compound & space group & system & experiment & method & cell volume per atom [A^3/atom] \\
\hline
paraelectric SbSI & - & - & volume 29.49 Å³/atom (diffraction) & r2SCAN+D3(BJ) & 30.1 \\
PdPtNi$_2$Ge$_4$ & #6 & (2,2) superlattice & - & PET-OMat-S (machine-learned potential) & 15.2 \\